Crystal, Symmetry, System, Functional, Remark, Result, measured
monoclinic Ni2PtF8, "C2/m, no. 12", "(001) surface plane, 4.2 Å film", DFT-PBEsol, not the ground state, ionization energy 6.62 eV, -
monoclinic TaNbO5, "P2/m, no. 10", -, DFT-r2SCAN, -, lattice constant a 6.216 Å; lattice constant b 3.782 Å; lattice constant c 7.337 Å, -
monoclinic Y3Co7Ni2, "C2/m, no. 12", "neutral vacant Co site (6-fold site), 36-atom cell, from the pure elements", DFT-PBEsol, doubtful: it relaxed to a cell whose proportions differ from the given one's by over 8%, formation energy 1.63 eV, -
tetragonal Ba3Mg4La, "P4/mmm, no. 123", "(110) surface plane, 5.9 Å film", HSEsol, -, density of states within about 0.2 eV of the Fermi level 1.049 states/eV per atom, -
Ca2Rh, I4/mcm, -, DFT-r2SCAN, -, lattice constant a 7.010 Å; lattice constant c 6.269 Å, -
perovskite YTiO3, "Pnma, no. 62", "Ru at the Ti position, 1 in 8", DFT-r2SCAN, -, net spin moment of the cell 6 μB; largest spin moment on one atom 0.691 μB, -
tetragonal ordered Mg0.5Zn0.5S0.25Se0.25Te0.5, "P-4, no. 81", -, DFT-HSE06, -, formation energy -0.98 eV/atom, -
tetragonal Hg2ZnTe3, "I-4m2, no. 119", "Bi at the Te position (next to 4 Hg), 1 in 15", DFT (LDA), doubtful: it includes the strain energy of another functional's geometry, substitution energy 1.23 eV, -
tetragonal NbVAl6, "P4/mmm, no. 123", "W at the vanadium position, 1 in 4", AM05, -, density of states within about 0.4 eV of the Fermi level 0.261 states/eV per atom, -
tetragonal SrBe2PAs, "I4mm, no. 107", -, DFT-PBEsol, -, elastic constant C13 36.62 GPa; elastic constant C33 122.2 GPa; elastic constant C44 24.79 GPa; Poisson's ratio (Hill average) 0.276; longitudinal speed of sound in a polycrystal 5.428 km/s; transverse speed of sound in a polycrystal 3.021 km/s, -
trigonal W2RuIr4Cu, "P3m1, no. 156", "(11-20) surface plane, 6.8 Å film", r²SCAN+SOC, -, work function 4.59 eV, -
WAlO4, Cmmm, "(100) surface, 6.3 Å film", WC, -, density of states within about 0.2 eV of the Fermi level 0.151 states/eV per atom, -
monoclinic MgV4O8, "Pm, no. 6", "neutral antisite Mg on the vanadium sublattice (site 4 of 4), 26-atom cell", DFT-HSE06, -, net spin moment of the cell 9 μB; largest spin moment on one atom 1.426 μB, -
orthorhombic Ti3CN2, "Cmcm, no. 63", "(110) surface plane, 8.0 Å film", N12, -, density of states within about 0.2 eV of the Fermi level 0.311 states/eV per atom, -
tetragonal Zr2PtGe2, "P4/mbm, no. 127", "neutral vacant Zr site, 30-atom cell, from the pure elements", DFT-HSE06, doubtful: it includes the strain energy of another functional's geometry, formation energy 2.10 eV, -
triclinic silver antimony disulfide (AgSbS2), "P-1, no. 2", "Mn at the Ag position (2-fold site), 1 in 8", r²SCAN+rVV10, -, substitution energy -0.48 eV, -
Ga4NP2As, Cm, "C substituting for N, 1 in 4", DFT-HSE06, doubtful: it includes the strain energy of another functional's geometry, substitution energy 1.88 eV, -
alpha-tungsten diphosphide, -, -, DFT-r2SCAN, -, lattice constant a 8.482 Å; lattice constant b 3.190 Å; lattice constant c 7.475 Å, "a = 8.49, b = 3.162, c = 7.456 Å (alpha, monoclinic OsGe2-type, single crystal, single-crystal X-ray diffraction, on the paper's own axes)"
HfZrS2Se2, Cm, "sheet, 1 layer", r²SCAN+D3(BJ), -, hole mass (harmonic mean over directions) 0.232 m_e, -
orthorhombic Mg2Au3Ag3, "Immm, no. 71", "(100) surface plane, 9.6 Å film", r²SCAN+D4, -, surface energy 1.02 J/m2, -
hexagonal NbNi3, "P63/mmc, no. 194", "(0001) surface plane, 8.5 Å film", DFT-HSE06, -, work function 4.86 eV, -
orthorhombic TiMo2NbSe8, "Pmm2, no. 25", -, DFT-r2SCAN, -, density of states within about 0.4 eV of the Fermi level 0.546 states/eV per atom, -
rhombohedral La2BiTe, "R-3m, no. 166", "P at the Te position, 1 in 7", DFT-r2SCAN, -, substitution energy 0.15 eV, -
orthorhombic Sr2Au5Al5, "Pmmm, no. 47", -, TPSS, -, density of states within about 0.4 eV of the Fermi level 0.377 states/eV per atom, -
rhombohedral Zn3Al4Ga, "R-3m, no. 166", -, DFT-r2SCAN, -, density 4.991 g/cm³; mean distance to the nearest neighbour 2.748 Å; lattice constant a 5.717 Å; lattice constant c 13.18 Å; mean distance from Ga to its 6 nearest neighbours 2.748 Å; mean distance from Al to its 6 nearest neighbours 2.748 Å, -
orthorhombic Ta5Ru, "Cmmm, no. 65", -, PET-MAD-S 1.6 (machine-learned potential), -, lowest optical phonon at the zone centre (negative if imaginary) 84.67 cm⁻¹, -
tetragonal HfTi2Ge2, "P4/mbm, no. 127", "neutral C interstitial defect, 30-atom cell, from the pure elements", DFT-HSE06, doubtful: it includes the strain energy of another functional's geometry, formation energy 0.24 eV, -
tetragonal MgPt6Sn, "P4/mmm, no. 123", "neutral vacant Pt site (next to 2 Mg, 8 Pt and 2 Sn), 32-atom cell, from the pure elements", rev-vdW-DF2, doubtful: it includes the strain energy of another functional's geometry, formation energy 1.34 eV, -
trigonal LaYCu2Si2, "P-3m1, no. 164", "(11-20) surface plane, 8.3 Å film", r²SCAN+D3(BJ)-ATM, "doubtful: the cells may differ in a second way, such as a distortion that only some of them made, so their differences needn't come from the stated change", surface energy 1.69 J/m2, -
Cs2YbBr3Cl, Immm, -, DFT-r2SCAN, -, shear modulus (Hill average) 8.20 GPa; Young's modulus (Hill average) 21.48 GPa; energy of mixing from Cs2YbCl4 and Cs2YbBr4 in the I4/mmm structure -11.7 meV/atom; Poisson's ratio (Hill average) 0.311; longitudinal speed of sound in a polycrystal 2.614 km/s; transverse speed of sound in a polycrystal 1.369 km/s, -
tetragonal Zr2Co2Al, "P4/mbm, no. 127", "(100) surface plane, 10.3 Å film", DFT-r2SCAN, -, surface energy 2.14 J/m2, -
rock-salt ZrN, Fm-3m, "Ta substituting for Zr, 1 in 27", PET-OMat-S (machine-learned potential), -, substitution energy 1.77 eV, -